formula  space group  system  method  remark  result  expt.
rock-salt BaTe  Fm-3m  -  PBE+D3  -  volume 42.3 Å³/atom  volume 42.62 Å³/atom (diffraction)
melilite-type Sr$_{2}$CdGe$_{2}$OS$_{6}$  -  r2SCAN-optimized structure  PBE0  -  calculated band gap 4.28 eV  band gap 3.13 eV (powder, 295 K, diffuse reflectance)
AlB2-type CrB$_{2}$  -  -  optB88-vdW  in its own antiferromagnetic order  magnetic moment 0.00 μB/atom  -
thallium chloride TlCl  Pm$\bar{3}$m  -  DFT-PBEsol  -  volume 26.8 Å³/atom  volume 29.68 Å³/atom (diffraction)
L12 YPt$_{3}$  Pm$\bar{3}$m  -  MACE-MPA-0 (a learned potential that was trained on PBE), at its own relaxed structure and not DFT's  -  volume 17.8 Å³/atom  volume 16.93 Å³/atom (diffraction)
rutile ZnF2  P42/mnm  -  DFT (r2SCAN)  -  electronic permittivity 2.42  -
NaCl-type YbAs  -  -  DFT-PBE  -  isotropic shear modulus 29.1 GPa; isotropic Young's modulus 74.8 GPa; isotropic Poisson's ratio 0.286; elastic constant C11 143 GPa; elastic constant C12 15.8 GPa; elastic constant C13 15.8 GPa  C11 250.5 GPa (NaCl structure, single crystal, Brillouin scattering), C12 147.8 GPa (NaCl structure, single crystal, Brillouin scattering)
mercury indium telluride HgIn$_{2}$Te$_{4}$  I$\bar{4}$2m  -  PBE0  -  lattice constant a 6.255 Å; lattice constant c 12.824 Å  a = 6.186, c = 12.37 Å (defect stannite)